DFT results

NiV2N3 [P63/mcm, no. 193] / r2SCAN meta-GGA / rigidity modulus 168 GPa / Young's modulus E 420 GPa
BeAl2S4 [I-42m, no. 121], temperature: 300, grain: 20 / Boltzmann equation in PET-MAD, on a structure that the potential relaxed and DFT didn't / average κL at 300 K (MLIP, BTE) 28.36 W m-1 K-1 / phonon thermal conductivity in the direction of highest conductivity at 300 K from Boltzmann transport calculations with an ML potential 28.87 W m-1 K-1 / lattice contribution to the thermal conductivity at 300 K, minimized over direction (Boltzmann equation, ML interatomic potential) 28.10 W m-1 K-1 / max-to-min anisotropy ratio of the phonon thermal conductivity at 300 K from BTE calculations with a machine-learned force field 1.03 / isotropic average of κl at 300 K in the absence of isotopic disorder (MLFF-based Boltzmann transport calculation) 28.73 W m-1 K-1 / MLIP-BTE average phonon linewidth normalized by frequency at 300 K 0.53 %
NbNF2 [I4cm, no. 108] / r2SCAN meta-GGA / B0 20 GPa
Mg3V2O8 [R-3m], (02-21) surface / r2SCAN meta-GGA / VBM depth below vacuum 7.8 eV
silicon(IV) oxide [P61, no. 169] / r2SCAN meta-GGA (remark: without LO-TO splitting) / highest optical phonon frequency at Γ 1271 cm⁻¹; vs measured: SiO2 (rutile (stishovite), P42/mnm): highest zone-centre phonon = 967 cm⁻¹ (Raman scattering)
Ca2InPb [Fm-3m, no. 225], (110) surface plane / r2SCAN meta-GGA / specific surface energy 0.6 J/m^2
LuBeCrO4 [Pnma] / HSE06 hybrid DFT / calculated minimum vertical gap between the valence and conduction bands 4.43 eV / calculated Eg^SOC 4.28 eV
YZr2N3 [I4/mmm, no. 139], (110) surface plane / r2SCAN meta-GGA / work function 1.8 eV
Zr3Ti5Re [P1], (11-2) surface / r2SCAN meta-GGA / specific surface energy 2.0 J/m^2
Ag2AuGe5P6 [I-42m, no. 121] / HSE06 hybrid DFT / calculated minimum vertical gap between the valence and conduction bands 0.95 eV
YIn5O2 [P-3m1, no. 164] / r2SCAN meta-GGA / rigidity modulus 12 GPa / Young's modulus E 33 GPa
YSb3S6 [Pmn21, no. 31] / r2SCAN meta-GGA / B0 23 GPa
Li4NbO4 [I4/m, no. 87], (001) surface plane / r2SCAN meta-GGA / work function 3.7 eV
ScMg3Al5C6 [P31m, no. 157] / r2SCANh / ε(0) 21
caesium iodate [R3m, no. 160], temperature: 300 / r2SCAN meta-GGA / κL along c at 300 K (r2SCAN-BTE) 0.97 W m-1 K-1
BeGeP2 [Pmma, no. 51] / r2SCAN meta-GGA / E_f -0.2 eV atom⁻¹
Rb2CdZn2GeTe6 [C2/c] / r2SCAN meta-GGA / E_f -0.7 eV atom⁻¹
Pr2ZnSb4 [P-4m2, no. 115] / r2SCAN, from the optical spectrum / ħω_p (Drude) 4.51 eV
RbCuSe [P-6m2], (11-21) surface / r2SCAN+rVV10 (remark: may be polar) / specific surface energy 0.5 J/m^2
zinc-blende CdS [F-43m] / r2SCAN, at 300 K with vibrations / r2SCAN volume at 300 K including vibrational effects 25.51 Å^3/atom; vs measured: volume = 24.81 Å³/atom (diffraction)
gallium mononitride, temperature: 300 / r2SCAN meta-GGA / κL along c at 300 K (r2SCAN-BTE) 231.79 W m-1 K-1; vs measured: thermal conductivity = 200 W/(m K) (along c)
NaInSe2 [R-3m] / G0W0 from r2SCAN / min. Eg^dir (G0W0, r2SCAN start) 2.54 eV / difference between the direct and fundamental band gaps (G0W0 from r2SCAN) 0.27 eV
Cr3Rh2O12 [Pbcn, no. 60] / r2SCAN+U with independent particles and r2SCAN+U's gap / polarization-dependent absorption edge shift 0.03 eV / independent-particle electronic dielectric constant 9.32 / absorption coefficient at 589 nm 32.43 per μm / photovoltaic efficiency limit for an absorber thickness of 30 nm 9.4 %
Ca3YO4 [Cmmm, no. 65], (021) surface plane / r2SCAN meta-GGA / work function 3.1 eV
beryllium dihydride [P41212, no. 92] / r2SCAN meta-GGA / lattice thermal conductivity along the most conductive direction at 300 K (BTE, r2SCAN) 16.79 W m-1 K-1
VRhGe [F-43m] / r2SCAN+rVV10 / density ρ 7.95 g cm⁻³ / E_hull (compound itself excluded from the hull) 57 meV per atom / atomization energy per atom 5.42 eV atom⁻¹
Cd7Ga3Sb3S7 [Pmm2, no. 25] / r2SCAN meta-GGA / B0 57 GPa
Po5Te4I [I4/mmm] / r2SCAN+rVV10 / spin polarization P of the electric current (P < 0 for minority spin) 0.00 % / root mean square Fermi velocity 14.86 10⁵ m/s / resistivity–MFP product 10.8 10⁻¹⁶ Ω m² / minimum ρλ over the transport axes 7.2 10⁻¹⁶ Ω m² / a-axis plasma energy ħω_p 10.10 eV / plasma frequency ωp along b 10.10 eV
BaCu2GeTe4 [P3121, no. 152] / r2SCAN+rVV10 / E_f -0.6 eV atom⁻¹
TlBi3Te2I6 [C2] / r2SCAN+rVV10 / rigidity modulus 5 GPa / Young's modulus E 14 GPa
NaGaTe2 [I4/mcm, no. 140], (110) surface plane / r2SCAN+rVV10 / specific surface energy 0.3 J/m^2
tetrafluorophosphorane [Cmcm, no. 63] / r2SCAN+rVV10 / rigidity modulus 7 GPa / Young's modulus E 17 GPa